First-principles data

Crystal  Space group  Case  Method  Result  experiment
In2MoNaF6  P4/mmm  -  PBEsol  net spin moment 0.30 μ_B/atom  -
melilite-type CoSr2Ge2O7  -  -  HSE06  calculated maximum gap around the Fermi energy 3.356 eV; calculated HOMO-LUMO energy gap ΔE_HL 3.356 eV; largest on-site spin moment 2.602 Bohr magnetons  ordered moment = 2.81 μB (for Co, 2.5 K, neutron powder diffraction)
Ga4Zn4Y3  C2/m  neutral oxygen interstitial (O_{i}), 33-atom cell  HISS  near-Fermi-level density of states (DOS, window half-width ≈ 0.4 eV) 0.177 states/eV per atom  -
Ca3PCl3  Pm-3m  -  HSE06  speed of sound (longitudinal, polycrystalline) 5.909 km s⁻¹; shear sound speed (polycrystalline) 3.523 km s⁻¹; Debye temperature from elastic constants 389.6 K  -
InY2La(100) slab  I-4m2  9.5 Å film  r²SCAN  nearest-neighbor distance averaged over all atoms 3.275 Å; separation of the film's two opposite outermost atomic planes 7.785 Å; shortest nearest-neighbor distance 3.243 Å  -
RhAgCs2F6(110) slab  Fm-3m  6.2 Å film  HSE12  calculated band gap E_g 3.87 eV  -
Mo8W3Nb(010) slab  Cmmm  4.7 Å film  vdW-DF  work function Φ 3.64 eV  -
Ni6PtCr  Fmmm  -  HSE06  near-Fermi-level density of states (DOS, window half-width ≈ 0.4 eV) 0.412 states/eV per atom; spin polarisation of the electronic states near the Fermi level -20.60 %; largest on-site spin moment 3.384 Bohr magnetons  -